Computed values

According to PBEsol, NiCoTe2O2 [P4mm] (+2.4% biaxial strain in the (001) plane) has a cell length a of 3.784 angstrom, a length of lattice vector c of 7.371 angstrom, a mass per unit volume of 6.371 g cm⁻³, an average nearest-neighbor distance ⟨d_NN⟩ of 2.113 angstrom, a smallest first-neighbour distance of nickel of 1.941 angstrom and a longest Ni–X distance (X = first-shell neighbor) of 1.941 angstrom.
According to r2SCAN, beta-ZrSi [Cmcm] (+2.4% uniaxial strain along [010]) has a cell length a of 3.751 angstrom, a b of 10.18 angstrom, a length of lattice vector c of 3.746 angstrom, a mass per unit volume of 5.538 g cm⁻³, an average nearest-neighbor distance ⟨d_NN⟩ of 2.596 angstrom and a smallest first-neighbour distance of zirconium of 2.740 angstrom. In experiments on ZrSi (Cmcm), a = 3.764, b = 9.917, c = 3.748 Å (diffraction, on the paper's own axes). In experiments on unstrained ZrSi (FeB type, Pnma), the density is 5.65 g/cm³ (x-ray).
According to r2SCAN, Pt3Ge2 [Cmcm] has a cell length a of 3.479 angstrom, a b of 12.24 angstrom, a length of lattice vector c of 7.600 angstrom, a mass per unit volume of 14.99 g cm⁻³, an average nearest-neighbor distance ⟨d_NN⟩ of 2.567 angstrom and an average distance between Ge and its 7 nearest neighbours of 2.594 angstrom.
At the r2SCAN level, Cr2Ti2C3 [C2/m] shows a cell length a of 10.12 angstrom, a b of 2.971 angstrom, a length of lattice vector c of 5.083 angstrom, a mass per unit volume of 5.384 g cm⁻³, an average nearest-neighbor distance ⟨d_NN⟩ of 1.986 angstrom and an interaxial angle β in the conventional cell of 107.9 degrees.
According to r2SCAN, Ag3K3As2 [R-3m] has a cell length a of 5.972 angstrom, a length of lattice vector c of 21.46 angstrom, a mass per unit volume of 4.440 g cm⁻³ and an average nearest-neighbor distance ⟨d_NN⟩ of 2.899 angstrom. In the lab, it shows a = 5.99, c = 21.35 Å (diffraction).
At the r2SCAN level, ZnIrCu2 [P4/mmm] shows a cell length a of 3.657 angstrom, a length of lattice vector c of 3.770 angstrom, a mass per unit volume of 12.67 g cm⁻³ and an average nearest-neighbor distance ⟨d_NN⟩ of 2.586 angstrom.
According to r2SCAN+rVV10, PtSBr2 [P2_1/m] (-1% biaxial strain in the (100) plane) has a cell length a of 7.656 angstrom, a b of 3.458 angstrom, a length of lattice vector c of 7.547 angstrom, a mass per unit volume of 6.533 g cm⁻³, an average nearest-neighbor distance ⟨d_NN⟩ of 2.331 angstrom and a smallest first-neighbour distance of platinum of 2.280 angstrom.
According to r2SCAN, AlMg2Ca3 [P4/mmm] has a cell length a of 3.822 angstrom, a length of lattice vector c of 12.00 angstrom, a mass per unit volume of 1.854 g cm⁻³, an average nearest-neighbor distance ⟨d_NN⟩ of 3.336 angstrom and an average distance between Mg and its 14 nearest neighbours of 3.624 angstrom.
At the r2SCAN level, cubic ZrMgF6 shows a cell length a of 7.980 angstrom, a mass per unit volume of 3.000 g cm⁻³ and an average nearest-neighbor distance ⟨d_NN⟩ of 1.982 angstrom.
At the HSE06 level, Nb2MnO6 [C2/m] shows a cell length a of 9.880 angstrom, a b of 3.766 angstrom, a length of lattice vector c of 6.799 angstrom, a mass per unit volume of 4.886 g cm⁻³, an average nearest-neighbor distance ⟨d_NN⟩ of 1.874 angstrom and an interaxial angle β in the conventional cell of 115.2 degrees. Experimentally, Nb2MnO6 (manganocolumbite, Pbcn) has a density of 5.28 g/cm³.
At the PBEsol level, Al3PSb2 [P3m1] shows a cell length a of 4.187 angstrom, a length of lattice vector c of 10.29 angstrom, a mass per unit volume of 3.779 g cm⁻³, an average nearest-neighbor distance ⟨d_NN⟩ of 2.512 angstrom, a smallest first-neighbour distance of antimony of 2.608 angstrom and a longest Sb–X distance (X = first-shell neighbor) of 2.657 angstrom.
At the r2SCAN level, TaYAs [I4/mmm] (+2.25% biaxial strain in the (001) plane) shows a cell length a of 4.082 angstrom, a length of lattice vector c of 15.14 angstrom, a mass per unit volume of 9.076 g cm⁻³, an average nearest-neighbor distance ⟨d_NN⟩ of 2.858 angstrom, a smallest first-neighbour distance of yttrium of 2.969 angstrom and a longest Y–X distance (X = first-shell neighbor) of 3.034 angstrom.